DFT results

At the DFT (r2SCAN) level, neutral W on the Ti site (W(Ti)) (site 1 of 2) in NbWTi2O8 in Cm, No. 8 (supercell of 36 atoms) shows an average outward breathing displacement of the defect's nearest neighbours of -0.023 Å and a largest displacement magnitude among host-lattice atoms of 0.151 Å. As measured, SiO2 (amorphous) has an ionisation energy of 9.4 eV. At the r2SCAN+D3(BJ)-ATM level, a (001) slab of stishovite (SiO$_2$) (d$_{slab}$ = 4.0 Å) shows an ionisation energy of 7.26 eV. According to DFT (PBE), a two-dimensional crystal of Sn$_2$Ge$_2$H (F substitution at the outermost H sites) has a mean nearest-neighbour distance of 2.321 Å, a separation of the outermost nuclei along the surface normal of 15.26 Å and a nearest-neighbor distance between a substituted site and the rest of the film of 1.937 Å. According to DFT (PBEsol), LiIr in P-6m2 has a formation energy per atom of -0.15 eV per atom. Experiment gives LaCuSb2 (P4/nmm) a = 4.367, c = 10.373 Å (295 K, powder XRD with Si standard). According to DFT (PBE), LaCuSb$_2$ in P4/nmm has a cell length a of 4.404 Å, a cell parameter along the c axis of 10.39 Å, a mass per unit volume of 7.350 g cm⁻³, a mean nearest-neighbour distance of 2.943 Å and a closest atom–atom distance of 2.687 Å. According to DFT (PBEsol), the (0001) phenacite-type Ge$_3$N$_4$ surface (d$_{slab}$ = 6.2 Å) has a theoretical min. direct gap of 1.226 eV. At the PET-MAD-S 1.6+D3(BJ) (machine-learned potential) level, Al substituting for Cd (site 1 of 5) in Cd5HgS6 in Pm (1 in 10) shows a ΔE$_{sub}$ of -0.77 eV. According to DFT (PBEsol), the (100) SrZrO$_3$ surface in Pnma (d$_{slab}$ = 11.8 Å) has an electron affinity (EA) of 2.26 eV. At the WC level, $\mathrm{In_{Ga}}^{0}$ (site 4 of 4) in InGa$_4$Al$_2$Sb$_7$ in Cm (relative to the pure elements, supercell of 42 atoms) (remark: doubtful: it includes the strain energy of another functional's geometry) shows a formation energy E$_f$ of 0.19 eV. At the DFT (PBE) level, $\mathrm{C_{i}}^{0}$ in TiNbRu$_4$Al$_2$ in R-3m (32 atoms/cell) (remark: doubtful) shows a D(E) averaged from about 0.4 eV below to about 0.4 eV above E$_F$ of 0.254 states/eV per atom. According to LAK, a neutral H interstitial in WO3 in Pm-3m (32-atom cell) has a total spin moment per cell of 1 μ_B and a max. atomic spin moment m$_s$ of 0.386 μ_B. At the DFT (PBE) level, the (11-20) SrCdZnAs$_2$ surface in P3m1 (d$_{slab}$ = 6.5 Å) shows an ionisation energy of 3.91 eV. At the AM05 level, a neutral Y vacancy (3-fold site) in Sr2Y2CP2 in P-6m2 (28-atom cell) shows a D(E) averaged from about 0.4 eV below to about 0.4 eV above E$_F$ of 0.362 states/eV per atom. At the DFT (LDA) level, the (001) Ru$_2$Pt surface in Immm (d$_{slab}$ = 16.5 Å) (remark: doubtful: it includes the strain energy of another functional's geometry) shows a surface energy of 3.87 J m⁻². At the DFT (PBEsol) level, the (110) Heusler Co$_2$MnSi surface (d$_{slab}$ = 3.9 Å) shows a mean nearest-neighbour distance of 2.343 Å, a slab thickness d between the centres of the outermost atoms of 2.307 Å and a closest atom–atom distance of 2.328 Å. According to MACE-MPA-0 (machine-learned potential), Ga3NPAs in Cm has a θ$_D$ from elastic constants of 341.1 K. At the PET-OMat-S (machine-learned potential) level, Ni$_2$Cu$_3$ in Immm shows a compression modulus of 167 GPa. At the DFT (PBEsol) level, $\mathrm{O_{C}}$ in In$_4$CN$_3$ in Pm-3m (1/4 substitution) (remark: doubtful) shows a D(E) averaged from about 0.4 eV below to about 0.4 eV above E$_F$ of 0.249 states/eV per atom. According to DFT (r2SCAN), $\mathrm{Cu_{Mg}}$ in MgSiO$_3$ in P-1 (1/6 substitution) has a total spin moment per cell of 1 μ_B and a max. atomic spin moment m$_s$ of 0.700 μ_B. At the DFT (PBE) level, the (100) beta-Ga$_2$O$_3$ surface in C2/m (d$_{slab}$ = 6.1 Å) shows an ionisation energy of 7.05 eV. According to DFT (PBEsol), the (001) B20 MnSi surface in P2$_1$3 (d$_{slab}$ = 9.0 Å) has a workfunction of 4.18 eV. According to PET-OMAD-S (machine-learned potential), InAlSb$_2$ in I-42d has a formation energy per atom of -0.09 eV per atom. At the DFT (LDA) level, the (100) Ga$_3$Al$_2$P$_2$As$_3$ surface in Imm2 (d$_{slab}$ = 6.0 Å) shows an electron affinity (EA) of 5.04 eV. Measurements on Li2O (Fm-3m) find a formation enthalpy of -142.4 kcal/mol (fluorite type, 298 K). At the MS2 level, alpha-Li$_2$O (remark: doubtful: it includes the strain energy of another functional's geometry) shows a formation energy per atom of -1.82 eV per atom.